Computed values

Q: What does PBEsol give for the (010) face of monoclinic AuAlS$_{3}$ (space group Cc) (film thickness 16.9 Å)?
A: The ionization potential is 6.02 eV.

Task: estimate the PBEsol result for the (100) surface of Ni3Fe (space group I4/mmm) (3.5 Å film).
Answer: mean distance to the closest neighbouring atom 2.372 Å, height difference between the highest and lowest nuclei in the film 1.649 Å and shortest interatomic distance d$_{min}$ 2.369 Å

Q: What does PBE give for tetragonal TaTiCN (space group P4/mmm)?
A: The cell parameter a is 3.091 Å and the unit-cell parameter c is 4.381 Å.

Task: estimate the r²SCAN result for hexagonal Mn$_{3}$Fe$_{3}$Sb$_{2}$P (space group P$\bar{6}$).
Answer: electronic DOS in a window of about ±0.4 eV centered on the Fermi energy 0.549 states/eV per atom, spin polarization near the Fermi level -12.43 % and max. atomic spin moment m$_{s}$ 3.452 μ_B

Task: estimate the r²SCAN result for tetragonal Fe$_{7}$Co$_{4}$Ni$_{3}$ (space group P4/mmm).
Answer: electronic DOS in a window of about ±0.4 eV centered on the Fermi energy 0.615 states/eV per atom, spin polarization near the Fermi level -57.52 % and max. atomic spin moment m$_{s}$ 3.141 μ_B

Task: estimate the PBE result for W$_\text{Ta}$ (site 2 of 2) in monoclinic Ta$_{2}$Nb$_{2}$AsP$_{3}$ (space group C2) (substituted fraction x = 1/8).
Answer: calculated ε(lowest unoccupied) − ε(highest occupied) 0.000 eV

Q: What does HSE06 give for orthorhombic ordered Sn$_{0.5}$Si$_{0.5}$O$_{2}$ (space group Cmmm)?
A: The calculated band gap E$_{g}$ is 3.62 eV.

Q: What does SevenNet-l3i5 (machine-learned potential) give for orthorhombic Ta$_{2}$O$_{5}$ (tantalum pentoxide) (space group Pmmn)?
A: The mean atomic volume is 14.2 A^3/atom.
In experiments on Ta2O5 (Pmmm), the volume is 12.73 Å³/atom (diffraction).

Task: estimate the PBE+D3(BJ) result for the (001) face of monoclinic ZnSnO$_{3}$ (zinc metastannate) (space group C2/m) (film thickness 11.8 Å) (remark: doubtful: it includes the strain energy of another functional's geometry).
Answer: surface energy per unit area 0.95 J/m2

Q: What does PW91 give for a (111)-cut slab of Mg$_{2}$Sn (magnesium stannide) (about 12 Å thick, with mercury in place of the outermost magnesium)?
A: The electronic DOS in a window of about ±0.2 eV centered on the Fermi energy is 0.155 states/eV per atom.

Q: What does PBE give for the (010) face of monoclinic PdNiTe$_{4}$ (space group C2/m) (film thickness 8.0 Å)?
A: The WF is 4.69 eV.

Q: What does LDA give for a nanosheet of monoclinic PbSeO$_{3}$ (lead selenite) (space group P2$_{1}$/m) (1L nanosheet)?
A: The electron affinity (EA) is 2.67 eV.

Task: estimate the PBEsol result for tetragonal Sr$_{2}$TiSnO$_{6}$ (space group I4/m).
Answer: cell parameter a 5.585 Å, unit-cell parameter c 8.030 Å, density ρ 5.806 g/cm3, mean distance to the closest neighbouring atom 2.092 Å and average distance from Sr to its 12 nearest neighbors 2.815 Å

Q: What does PBE+D3(BJ) give for monoclinic Mo$_{3}$SeS$_{5}$ (space group Cm) (remark: doubtful)?
A: The conduction-band effective mass is 0.90 m_e.

Task: estimate the PBE+D3(BJ) result for the (100) face of perovskite lanthanum lutetium oxide (film thickness 12.0 Å).
Answer: electron affinity (EA) 2.13 eV

Task: estimate the LDA result for monoclinic Cd$_{3}$In$_{2}$SnO$_{8}$ (space group Cm).
Answer: density ρ 6.971 g/cm3, mean distance to the closest neighbouring atom 2.103 Å, cell parameter a 18.20 Å, cell length b 3.416 Å, unit-cell parameter c 6.273 Å and β angle of the conventional unit cell 96.50 °